PBE+U run on KTbCo2F8 in I422 finished: formation energy = -3.14 eV atom⁻¹
MACE-MPA-0 (machine-learned potential) run on ScYSi2O7 in C2 finished: formation energy = -3.37 eV atom⁻¹
PBEsol run on MoAs2 in #12, C2/m symmetry prior to optimization finished: formation energy = -0.32 eV atom⁻¹
r²SCAN run on Fe2Co3Ni3 in #99 finished: formation energy = -0.08 eV atom⁻¹
WC run on Sn4S7Se in R3m (remark: doubtful: it includes the strain energy of another functional's geometry) finished: formation energy = -0.41 eV atom⁻¹
PBEsol run on CoPd3Ni2Si3 in #119 finished: formation energy = -0.17 eV atom⁻¹
PBEsol run on ZnWO3 in #167 finished: formation energy = -1.59 eV atom⁻¹
PBEsol run on CdZnSn2O6 in #146 finished: formation energy = -1.53 eV atom⁻¹
PET-OMat-S (machine-learned potential) run on AgCu2Sb in F-43m finished: formation energy = 0.22 eV atom⁻¹
PBE+D3 run on InGaPSb in #31 (remark: doubtful: it includes the strain energy of another functional's geometry) finished: formation energy = -0.20 eV atom⁻¹
r²SCAN run on LaY4N5 in #166 finished: formation energy = -1.86 eV atom⁻¹
MS2 run on Zr5Sn3 in #193 (remark: doubtful: it includes the strain energy of another functional's geometry) finished: formation energy = -0.69 eV atom⁻¹ [measured: formation enthalpy = -570 kJ/mol]